Calculated properties

Compound  Space group  Case  Functional  Remark  Result  measured
BaVZnF6  P312, #149  -  HSE06 hybrid DFT  -  formation energy from the elements -3.26 eV/atom  -
PtSeS  P3m1, #156  -  mTASK  -  calculated band gap 0.52 eV  -
Be4CdTe5  I-4m2, #119  -  PET-OMAD-S (machine-learned potential)  -  isotropic shear modulus μ (Hill approximation) 30.52 GPa; E_VRH 77.19 GPa; elastic constant C11 99.32 GPa; elastic constant C12 21.99 GPa; elastic constant C13 40.23 GPa; elastic constant C33 88.47 GPa  -
Sr2Pb  Fm-3m, #225  -  r2SCAN meta-GGA  -  atomic volume 43.6 Å3/atom  Sr2Pb (Pnma): volume 38.47 Å³/atom (diffraction)
Ba4SeS5  Cm, #8  -  DD-PBE0  -  calculated E_g^dir 3.142 eV  -
Sc3Te2Se  P-3m1, #164  -  rev-vdW-DF2  -  atomic volume 23.4 Å3/atom  -
tetragonal Pt2Si  -  -  r2SCAN meta-GGA  -  atomic volume 15.4 Å3/atom  volume 15.49 Å³/atom (diffraction)
WMo2Se2Te4  P-6m2, #187  (0001)-plane biaxial strain: -4.5%, cell clamped out of plane  rVV10  without LO-TO splitting  maximum zone-center phonon frequency (no LO-TO splitting) 290 cm^-1  -
anatase TiO2  I41/amd  +1.6% uniaxial strain along [001], other dimensions held  WC  -  calculated E_g^dir 2.429 eV  unstrained TiO2 (anatase, I41/amd): smallest direct gap 3.5 eV
Ta  Im-3m, #229  shear strain of +4.5% between the [110] and [001] directions  GGA-PBEsol  doubtful  energy difference ΔE with respect to the unstrained lattice 9.341 meV per atom  -
In2AlGaTe4  I-42m  -  PET-MAD-S 1.6 (machine-learned potential)  without LO-TO splitting  maximum zone-center phonon frequency (no LO-TO splitting) 332 cm^-1  -
Hf2Ti4CN3  C2, #5  -  RPA@r2SCAN  -  mixing enthalpy with respect to Immm HfTi2N2 and Immm HfTi2C2 -19.18 meV per atom  -